Cd5FeZr6 (Immm, #71), on the lattice of Zr6FeZn5 | HSE06 | density of states within about 0.4 eV of the Fermi level 0.335 states/eV per atom
MnCuRbTe2 (I-4m2, #119) | LDA | magnetic moment 0.98 μB/atom
CdZnGe2P2As2 (C2, #5), +4.5% shear strain between [010] and [100] | HSE06 | mean distance to the nearest neighbour 2.395 Å | shortest distance from Zn to its first shell of neighbours 2.406 Å | longest distance from Zn to its first shell of neighbours 2.485 Å
cubic perovskite NbSrO3 (Pm-3m, #221), +1.6% biaxial strain in the (111) plane, other dimensions held | CHGNet 0.3.0 (machine-learned potential) | energy relative to the unstrained cell 5.953 meV/atom | mean in-plane stress, positive in tension 4.289 GPa
WSBr4 (tungsten thiotetrabromide) (P-1, #2), at 1 GPa | PET-OMAD-S+D3(BJ) (machine-learned potential) | volume 24.6 Å³/atom [observed: WSBr4 (P21/c) at ambient pressure: volume 29.21 Å³/atom (diffraction)]
ScKTe2 (R-3m, #166) | HSE12 | volume 32.4 Å³/atom
In3Cu12Fe (P4/mmm, #123) | PBEsol | magnetic moment 0.15 μB/atom
HfSeS (P-3m1) | r2SCAN+D3(BJ) | density 6.790 g/cm³ | mean distance to the nearest neighbour 2.588 Å | lattice constant a 3.681 Å | lattice constant c 24.13 Å | mean distance from the Hf site to its 6 nearest neighbours 2.598 Å
KGdSSe (R3m) | PBEsol | density 4.705 g/cm³ | mean distance to the nearest neighbour 2.905 Å | lattice constant a 4.114 Å | lattice constant c 22.21 Å | mean distance from the Gd site to its 6 nearest neighbours 2.823 Å
ZnHgSe2 (Ima2, #46) | vdW-DF-cx (remark: doubtful: it includes the strain energy of another functional's geometry) | energy relative to the R3m order -6.401 meV/atom
ZrHfSe2Te2 (Cm, #8) | vdW-DF-cx | density of states within about 0.2 eV of the Fermi level 0.175 states/eV per atom
Mn2MoS2Se4 (P3m1) | HSEsol | largest spin moment on one atom 3.741 μB